DFT results

Q: What does DFT-LDA give for tetragonal MnMo$_{3}$V$_{4}$ (space group P4/mmm)?
A: The N(E) within ~0.2 eV of E$_{F}$ is 0.604 states/eV per atom.

Task: estimate the PET-MAD-S 1.6 (machine-learned potential) result for TaMo6 (space group I4/mmm).
Answer: mean atomic volume 16.1 A^3/atom

Q: What does hybrid DFT (HSE06) give for Fe4O5 (space group Cmcm) (remark: not the ground state)?
A: The mean atomic volume is 9.9 A^3/atom.
In the lab, Fe4O5 (Cmcm) shows a volume of 9.94 Å³/atom (diffraction).

Task: estimate the DFT (r2SCAN) result for monoclinic O$_{2}$Sc (space group C2/m) ((001) plane strained biaxially by +2.4%, remaining dimensions unchanged).
Answer: harmonic mean of the directional hole effective masses 1.983 m_0 and half-trace of the in-plane stress tensor (compression negative) 9.536 GPa

Q: What does DFT (PBEsol) give for orthorhombic ordered Sn$_{0.2}$Si$_{0.8}$ (space group Imm2)?
A: The G$_{H}$ is 49.17 GPa, the VRH-averaged elastic modulus E is 121.9 GPa, the polycrystalline Poisson's ratio ν (Hill average) is 0.240, the empirical-model Hv is 7.424 GPa, the longitudinal wave velocity of the polycrystalline aggregate is 6.493 km/s and the v$_{t}$ (polycrystal) is 3.799 km/s.

Q: What does rVV10 give for cubic Rn (space group Im$\bar{3}$m) (under an applied pressure of 3 GPa)?
A: The mean atomic volume is 47.7 A^3/atom.

Task: estimate the BLYP result for rhombohedral AgAu$_{2}$CoIn$_{2}$ (space group R3m).
Answer: theoretical energy band gap 0.00 eV

Q: What does DFT (PBEsol) give for tetragonal As$_{2}$Ba$_{3}$Cr$_{2}$O$_{5}$Sc$_{2}$ (space group I4/mmm)?
A: The N(E) within ~0.4 eV of E$_{F}$ is 0.287 states/eV per atom and the maximum atom-resolved spin moment is 2.593 Bohr magnetons.

Q: What does r²SCAN+D4 give for tetragonal Hg$_{2}$Mg$_{2}$Sr (space group I4/mmm) (+2.4% biaxial strain parallel to (100)) (remark: doubtful: the k-mesh, or the interpolation on it, may be too coarse)?
A: The N(E) within ~0.2 eV of E$_{F}$ is 0.531 states/eV per atom.

Q: What does DFT (PBEsol) give for chalcopyrite P$_{2}$SiZn (space group I$\bar{4}$2d)?
A: The mean atomic volume is 18.7 A^3/atom.

Task: estimate the DFT-LDA result for tetragonal PPbPd$_{5}$ (space group P4/mmm).
Answer: formation energy -0.45 eV atom⁻¹

Task: estimate the PBEsol+D3 result for monoclinic Bi$_{7}$SbSe$_{12}$ (space group Pm) (remark: doubtful: it includes the strain energy of another functional's geometry).
Answer: formation energy -0.35 eV atom⁻¹